Simulation summary

Ga3AlAs2P2 (Cm), (010) surface, 3.9 Å film by DFT (r2SCAN) => electron affinity 3.6 eV
indium antimonide-I, (110) face, film thickness 13.7 Å by DFT (PBE) => electron affinity 3.8 eV [experiment: electron affinity 4.59 eV (single crystal, (110) face, photoelectric threshold minus gap)]
zincblende SiGe, (110) face, 9.8 Å thick hydrogen-passivated film by DFT (PBE) => electron affinity 3.4 eV
Bi3SbS6, sheet by DFT (PBEsol) (remark: doubtful) => electron affinity 5.3 eV
indium arsenide (InAs), (10-10) surface slab, thickness ≈ 8 Å, Sb substituted for the outermost As by DFT (PBE) => electron affinity 4.0 eV
WSSe (P-3m1), two-dimensional structure, 2-layer by DFT (r2SCAN) => electron affinity 3.5 eV
Na2PtH6 (Fm-3m), (110) surface, 7.7 Å film by HSE06@PBE => electron affinity 2.2 eV
SrZnPF (P4/nmm), (100) surface, 4.0 Å film by vdW-DF2 => electron affinity 3.0 eV
3R-molybdenum diselenide (R3m), two-dimensional structure, 3-layer by r2SCAN+rVV10 (remark: doubtful) => electron affinity 4.2 eV
MoWS<sub>4</sub> (Cm), two-dimensional structure, 1 layer thick by DFT (LDA) => electron affinity 4.3 eV
wurtzite ZnO (P63mc), (10-10) surface, 8.4 Å film by DFT (PBE) => electron affinity 4.7 eV [experiment: electron affinity 4.6 eV ((10-10) face)]
2H-WS2 (P63/mmc), sheet, 1 layer by rev-vdW-DF2 => electron affinity 4.0 eV [experiment: WS2 (R3m): electron affinity 3.62 eV (film, 1 layer, inverse photoemission with UPS)]
gamma-alane, (010) face, film thickness 11.0 Å by DFT (PBE) => electron affinity 3.4 eV
H<sub>2</sub>Al<sub>2</sub>SO<sub>3</sub>, two-dimensional structure by DFT (PBEsol) (remark: doubtful) => electron affinity 1.2 eV
Al<sub>2</sub>CTe (R3m), (11-20) face, film thickness 5.5 Å by DFT (PBE) => electron affinity 4.2 eV
cesium magnesium chloride (CsMgCl<sub>3</sub>), (11-20) surface slab, ca. 7 Å thick, in the ordered crystal's own setting, outermost Cl sites occupied by H by DFT (PBE) => electron affinity 1.2 eV